Simulation summary

Q: What does HSE06 give for Al1 As1 Be1 Te1 (R3m, rhombohedral)?
A: The calculated least direct gap is 2.83 eV.

Task: estimate the r²SCAN result for Co4 Nb1 W1 (F4̄3m, cubic).
Answer: formation energy 0.02 eV/atom

Task: estimate the the learned potential PET-OMATPES, at its own relaxed structure and not DFT's result for Co3 N5 W1 (P3̄, trigonal).
Answer: volume in a learned potential, at its own relaxed structure 17.87 Å³ per atom, formation energy in a learned potential, at its own relaxed structures 0.010 eV per atom and energy above rivals in a learned potential, at its own relaxed structures 154 meV per atom

Measurements on Zn0.75Mg0.25S (alloy, P63mc) find a band gap of 3.95 eV (film, 300 K, optical transmission).
Q: What does HSE06 give for Mg1 S4 Zn3 (R3m, rhombohedral)?
A: The calculated least direct gap is 3.19 eV.

Q: What does r2SCAN+U give for CuSiO3 (Pbcn) (remark: the magnetic order is undecided)?
A: The net magnetic moment is 0.00 μB/atom.

Task: estimate the r²SCAN result for V7Tc7Ni3Al4B14 (Amm2).
Answer: formation energy -0.68 eV/atom

Q: What does r2SCAN+rVV10 give for Ga2 Pt2 Te5 (P3m1, trigonal)?
A: The density is 8.23 g/cm³, the energy above competing phases is 39 meV/atom, the cohesive energy is 3.84 eV/atom and the states at Fermi level is 0.35 per eV per atom.

Q: What does HSE06 give for Hg1 K2 O6 Te2 (P1̄, triclinic)?
A: The calculated least direct gap is 4.21 eV and the calculated band gap with spin-orbit coupling is 4.07 eV.

Task: estimate the r²SCAN result for Al3 B1 (P3̄, trigonal).
Answer: density 2.73 g/cm³, energy above competing phases 137 meV/atom, cohesive energy 4.13 eV/atom and states at Fermi level 0.29 per eV per atom

Q: What does r²SCAN give for Fe1 H1 Si1 Y1 (P4/nmm, tetragonal)?
A: The formation energy is -0.64 eV/atom.

Q: What does r²SCAN give for a (210)-oriented surface of Co2 Rh1 (Fd3̄m, cubic)?
A: The work function is 4.43 eV.

Q: What does r2SCAN+rVV10 give for SnMoN2 (Pmn21)?
A: The formation energy is -0.29 eV/atom.